Computed values

Na4ZnNp3N8 in R-3m, no. 166 by DFT (r2SCAN) => volume 13.8 Å³ per atom
SrScZn17 in R3m, no. 160 by DFT (r2SCAN) => volume 15.7 Å³ per atom
Fr2LiAsO4 in Cmc21 by DFT (r2SCAN) => volume 19.9 Å³ per atom
NaAuF6 in R-3, no. 148 by DFT (r2SCAN) => volume 14.2 Å³ per atom
BiAlO3 in P21/c, no. 14 by DFT (r2SCAN) => volume 13.9 Å³ per atom
Tl2Mn2TiS6 in C2/m, no. 12 by DFT (r2SCAN) => volume 22.3 Å³ per atom
SrLa2SnN in P4/mmm, no. 123 by r2SCAN+rVV10 => volume 26.8 Å³ per atom
La2MgMnC in P4/mmm, no. 123 by DFT (r2SCAN) => volume 23.7 Å³ per atom
Ta4Mo2Ga3C3 in C2/c by DFT (r2SCAN) => volume 13.9 Å³ per atom
CaY2S3 in Immm, no. 71 by DFT (r2SCAN) => volume 21.5 Å³ per atom
C20H18N2O6 in P-1 by r2SCAN+rVV10 => volume 8.8 Å³ per atom [experiment: volume = 9.69 Å³/atom (293 K, diffraction)]
YCo4Sb2 in P42/mnm, no. 136 by DFT (r2SCAN) => volume 16.6 Å³ per atom